Computed values

## Mo2SeTe3 (P21/m, no. 11), nanosheet, 2 layers thick
r2SCAN+rVV10 results
ionization energy: 4.75 eV

## In9MgLa2 (P-3m1, no. 164)
r2SCAN+D3(BJ)-ATM results
density of states within about 0.4 eV of the Fermi level: 0.471 states/eV per atom

## IrNa4O4 (001) surface (I4/m, no. 87), t_film = 4.7 Å
GGA-PBEsol results
surface energy: 0.50 J/m2

## Ag4SrAsSb (R3m, no. 160), neutral antisite Ag on the As sublattice (Ag_As), 28-atom host supercell, chemical potentials taken from the elemental phases
r²SCAN results
defect formation energy: 1.42 eV

## 3R-MoSSe (R3m, no. 160), nanosheet, 4 layers thick
DFT-LDA results
cleavage energy: 0.39 J/m2

## VCrP2 (010) surface (Imm2, no. 44), t_film = 6.3 Å
DFT-LDA results
remark: doubtful
density of states within about 0.2 eV of the Fermi level: 0.904 states/eV per atom

## GaAlP2 (R3m), S substituting for P (next to 3 Al and 1 P), 1 in 14
r²SCAN results
net spin moment of the cell: 1 μB
largest spin moment on one atom: 0.284 μB

## manganese sulfide (MnS) (R-3m, no. 166), Se on the S site (Se_S), 1 of 14 replaced
PBEsol+U results
calculated widest gap near the Fermi level: 1.863 eV
calculated gap between filled and empty levels: 1.863 eV

## wurtzite GaN (P63mc), (10-10) surface, 5.5 Å film
vdW-DF-cx results
electron affinity: 3.93 eV
lab value: electron affinity = 4.06 eV ((10-10) face, scanning tunnelling spectroscopy in vacuum)

## hcp iron (0001) surface (P63/mmc, no. 194), t_film = 5.8 Å
DFT-LDA results
remark: doubtful
work function: 5.05 eV
lab value: Fe (Im-3m): work function = 4.63 eV (approximate, surface-state dependent, photoelectric effect)

## cubic perovskite barium zirconate, neutral vacant O site (Va_O), 40-atom host supercell, chemical potentials taken from the elemental phases
SCAN results
remark: doubtful: it includes the strain energy of another functional's geometry
defect formation energy: 7.22 eV

## tungsten diselenide (WSe2), neutral vacant W site (Va_W) in a sheet, W-rich environment, 36 atoms per supercell
WC results
remark: doubtful: it includes the strain energy of another functional's geometry
defect formation energy: 5.45 eV

## Au3Zn (Pm-3m), (111) surface, 4.6 Å film
GGA-PBE results
work function: 4.82 eV

## LaMn2Si2 (I4/mmm), (101) surface, 11.3 Å film
r²SCAN results
net moment: 1.20 μB/atom

## Ge3Si3N8 (P-6, no. 174), O on the N site (O_N) (next to 3 Ge), 6.25% O substitution
MS2 results
remark: doubtful
net spin moment of the cell: 0.333 μB
largest spin moment on one atom: 0.027 μB

## MoW2S6 (Cm, no. 8), nanosheet, 1-layer
HSE06@PBE results
calculated band gap: 2.45 eV

## Ti4CN (I-4m2), (100) surface, 8.3 Å film
GGA-PBEsol results
surface energy: 2.03 J/m2

## InBNP (P3m1, no. 156)
GGA-PBE results
lattice constant a: 3.375 Å
lattice constant c: 5.727 Å
density: 5.015 g/cm³
mean distance to the nearest neighbour: 1.828 Å
mean distance from In to its 3 nearest neighbours: 2.159 Å

## ZnCd2Te3 (P3m1, no. 156), Ga on the Zn site (Ga_Zn), 1 of 4 replaced
GGA-PBE results
substitution energy: 0.74 eV

## Bi2Mg2Ca (P-3m1, no. 164), neutral Bi interstitial (Bi_i), 30-atom host supercell, chemical potentials taken from the elemental phases
vdW-DF-cx results
remark: doubtful: it includes the strain energy of another functional's geometry
defect formation energy: 2.39 eV

## layered lithium cobalt oxide, Pb on the Li site (Pb_Li), 12.5% Pb doping, +2% biaxial strain in the (0001) plane
GGA-PBE results
net spin moment of the cell: 1 μB
largest spin moment on one atom: 0.149 μB

## α-cristobalite SiO2 (P41212)
GGA-PBE results
volume: 15.4 Å³/atom
lab value: volume = 14.40 Å³/atom (338 K, diffraction)

## Ga4TeSe2S (P3m1), neutral Ga-on-Se antisite (site 1 of 2), 32-atom cell, from the pure elements
PBE+D4 results
remark: doubtful: it includes the strain energy of another functional's geometry
defect formation energy: 2.77 eV

## RuB2-type osmium diboride
MS2 results
density of states within about 0.4 eV of the Fermi level: 0.211 states/eV per atom

## Cu3SbSe4 (I-42m), neutral Sb-on-Cu antisite (site 1 of 2), 32-atom cell, from the pure elements
GGA-PBEsol results
defect formation energy: 1.71 eV

## PdHfSi (001) surface (Pnma, no. 62), t_film = 11.3 Å
PET-MAD-S 1.6 (machine-learned potential) results
surface energy: 2.54 J/m2

## tetragonal PbTiO3 (P4mm), Sb substituting for Pb, 25% Sb
GGA-PBE results
lattice constant a: 3.855 Å
lattice constant c: 4.713 Å
mean distance from the doped site to its 4 nearest neighbours: 2.119 Å
change in volume per atom: -0.344 %

## ZnP2O6 (C2/c), (001) surface, 9.5 Å film
HSE06@PBE results
calculated smallest direct gap: 4.345 eV

## CrB-type calcium monosilicide (001) surface (Cmcm, no. 63), t_film = 3.9 Å
GGA-PBEsol results
density of states within about 0.2 eV of the Fermi level: 1.231 states/eV per atom

## wurtzite magnesium telluride (11-20) surface, t_film = 16.0 Å
GGA-PBEsol results
surface energy: 0.34 J/m2

## Ge3Si2 (Cm, no. 8), B on the Si site (B_Si) (next to 3 Ge and 1 Si), 12.5% B substitution
PW91 results
calculated widest gap near the Fermi level: 0.333 eV
calculated gap between filled and empty levels: 0.000 eV
lab value: Si0.4Ge0.6 (alloy, amorphous): optical gap = 1.53 eV (film, hydrogenated (about 10 at.% H), E04 gap (absorption 10^4 cm-1), photothermal deflection spectroscopy)

## theta-alumina (001) surface, t_film = 5.5 Å
GGA-PBE results
mean distance to the nearest neighbour: 1.764 Å
distance between the film's outermost nuclei: 4.281 Å
shortest distance between two atoms: 1.728 Å